Simulation summary

- ordered AlP$_{0.8}$As$_{0.2}$ [Imm2, no. 44]: DFT (PBEsol) bulk modulus B 84 GPa
- LiNbO3-type ZnGeO3 [R3c], -1% uniaxial strain along [11-20]: r2SCAN meta-GGA softest optical mode frequency at q = 0 (negative if unstable) 126.9 cm⁻¹, orientationally averaged electronic relative permittivity ε$_{r}$,∞ 4.274, directionally averaged long-wavelength refractive index 2.067
- La3ScS [Pm-3m]: SCAN formation energy from the elements -0.76 eV/atom
- NbNiSi [P4/nmm]: DFT (PBEsol) basal-plane ρλ 14.43 10⁻¹⁶ Ω m², ρ$_{0}$ × λ (∥ c) 6.474 10⁻¹⁶ Ω m², VRH Poisson's ratio 0.281, polycrystalline P-wave velocity 7.025 km s⁻¹, polycrystalline transverse sound velocity 3.880 km s⁻¹, Θ$_{D}$ (elastic) 542.9 K
- NbMoN$_{2}$ [Pnnm, no. 58]: HSE06 hybrid DFT calculated bandgap energy 0.00 eV
- Ge3SeTe2 [Immm]: HSE06 hybrid DFT calculated bandgap energy 0.42 eV
- Ga2SiSe [I-42d]: DFT (PBEsol) softest optical mode frequency at q = 0 (negative if unstable) 66.04 cm⁻¹, mean κ$_{lat}$ (T = 300 K) 11.38 W/(m K), lattice contribution to the thermal conductivity normal to the c axis at 300 K 11.83 W/(m K), phonon thermal conductivity along the c-axis at 300 K 10.48 W/(m K), directionally averaged lattice thermal conductivity at 300 K without isotope scattering 11.78 W/(m K)
- In$_{2}$Ga$_{2}$N$_{3}$Sb [R3m, no. 160], 4 GPa: HSE12 near-Fermi-level density of states (DOS, window half-width ≈ 0.2 eV) 0.079 states/eV per atom
- Mo$_{3}$Al$_{2}$GaSb$_{3}$ [Fmm2, no. 42]: MACE-MPA-0 (machine-learned potential) average volume per atom 17.3 Å3/atom
- NbAu3 [P4/nmm]: r2SCAN meta-GGA average volume per atom 17.8 Å3/atom
- HfAuAl [F-43m, no. 216]: HSE06 hybrid DFT calculated direct gap E$_{g}$,dir 1.171 eV
- CoRuAu$_{2}$ [I-4m2, no. 119]: r2SCAN meta-GGA average volume per atom 15.3 Å3/atom
- wurtzite magnesium telluride: PET-MAD-S 1.6+D3(BJ) (machine-learned potential) average volume per atom 33.2 Å3/atom [experiment: volume = 33.00 Å³/atom (diffraction)]
- NaH2I [P21/m]: PBEsol+D3 formation energy from the elements -0.75 eV/atom
- Zn$_{4}$InGaO$_{7}$ [P6$_{3}$/mmc, no. 194], +3% axial strain in the [1-100] direction: RS-DDH calculated direct gap E$_{g}$,dir 3.326 eV
- zinc metastannate [C2/m, no. 12]: DFT (PBEsol) (remark: doubtful) static ε$_{r}$ 14.5
- CaMg$_{3}$H$_{4}$N$_{4}$ [P2, no. 3]: HSE06 hybrid DFT average volume per atom 10.5 Å3/atom
- Pt6CuSb [Fm-3m]: vdW-DF-C09 formation energy from the elements -0.12 eV/atom
- tetragonal calcium tungstate: r2SCANh average volume per atom 13.0 Å3/atom [experiment: volume = 13.03 Å³/atom (diffraction)]
- ordered Mg$_{0.75}$Zn$_{0.25}$Se [Cmmm, no. 65]: SevenNet-0 (machine-learned potential) (remark: without LO-TO splitting) highest optical phonon frequency at Γ 292 cm⁻¹
- TaAlRu$_{3}$ [Cmcm, no. 63]: DFT (PBEsol) softest optical mode frequency at q = 0 (negative if unstable) 77.51 cm⁻¹
- ZnAlCl$_{4}$ [P-1, no. 2]: SevenNet-l3i5+D3(BJ) (machine-learned potential) bulk modulus B 11 GPa
- Hf2Sb [I4/mmm]: HSE06 hybrid DFT calculated bandgap energy 0.00 eV
- BaZnCd$_{3}$ [I4mm, no. 107]: vdW-DF2 softest optical mode frequency at q = 0 (negative if unstable) 61.25 cm⁻¹